Simulation summary

## potassium stannate (K₂SnO₃) in Pnma, biaxial ε∥ = +1.5%, (100) plane
DFT-PBEsol results
calculated E_gap: 2.28 eV

## CoFe in Cmmm, P = 6 GPa
DFT-PBEsol results
calculated E_gap: 0.00 eV
experiment: CoFe (phase not stated) at ambient pressure: band gap 0 eV (metallic, no gap)

## ordered Hf₀.₅Ti₀.₅O₂ in Pmc2₁, biaxial ε∥ = -1.5%, (100) plane
r2SCAN+D3(BJ)-ATM results
calculated E_gap: 3.19 eV
experiment: Hf0.5Ti0.5O2 (orthorhombic, Pbcn): optical gap 3.42 eV (film, annealed, indirect allowed transition, XPS Hf:Ti 0.38:0.62, optical absorption)

## PtNiSi2 in Pmc21, -0.75% biaxial strain in the (001) plane
DFT-PBE results
calculated E_gap: 0.00 eV

## ilmenite-type sodium bismuthate(V)
HSE06@PBE results
calculated E_gap: 2.40 eV
experiment: band gap 2.53 eV

## GeSi₅ in P3m1, biaxial ε∥ = +0.75%, (0001) plane
GFN1-xTB (tight binding) results
calculated E_gap: 0.45 eV

## α-CsReO4 in I41/amd
AM05 results
calculated E_gap: 4.48 eV

## AlIn₅P₆ in Pm
mBJ results
calculated E_gap: 1.67 eV

## ordered PbS₀.₅Se₀.₅ in P4mm
GW (G₀W₀@PBE) results
calculated E_gap: 0.51 eV
experiment: PbS0.5Se0.5 (alloy, Fm-3m): band gap 0.33 eV (300 K)

## Ge₂MgN₄Sn in Cm
DFT (LDA) results
calculated E_gap: 0.81 eV

## Al₂O₆SrZr in P4/mmm, P = 3 GPa
HSE06@PBE results
calculated E_gap: 3.67 eV

## C₂PbSi in P3m1
DFT (LDA) results
calculated E_gap: 0.70 eV

## AlHgInTe₄ in I-4
DFT-HSE06 results
calculated E_gap: 1.72 eV

## HfZrSn2Se8 in C2, -2% biaxial strain in the (010) plane
DFT-r2SCAN results
calculated E_gap: 1.10 eV

## RuSe2 in Pnnm
HSEsol results
calculated E_gap: 1.30 eV
experiment: RuSe2 (Pa-3): band gap 0.76 eV (single crystal, optical absorption)

## MoNbSSe₃ in P3m1, biaxial ε∥ = +1%, (0001) plane
DFT (LDA) results
calculated E_gap: 0.00 eV

## Al₅InP₆ in P3m1, lattice parameters set to InAl₅As₆ values
PBE0 results
calculated E_gap: 2.79 eV

## CGe₂Si₃ in P3m1
rSCAN results
calculated E_gap: 0.00 eV

## Al₂As₃Ga in P3m1
r2SCANh results
calculated E_gap: 1.91 eV

## Mg3CdTe4 in P-43m, +1.12% shear strain between [001] and [110]
HSE06@PBE results
calculated E_gap: 2.47 eV
experiment: Mg3CdTe4 (alloy, F-43m): band gap 2.8 eV (film)

## Ba₃GaO₇P in P6₃mc
DFT-PBEsol results
calculated E_gap: 3.27 eV

## ordered In₀.₂₅Ga₀.₇₅Se in P3m1
DFT-HSE06 results
calculated E_gap: 1.44 eV

## BaF₄Pb in P4/nmm
optB88-vdW results
calculated E_gap: 4.24 eV

## ordered MgS₀.₅Te₀.₅ in P6₃mc
DFT-HSE06 results
calculated E_gap: 2.38 eV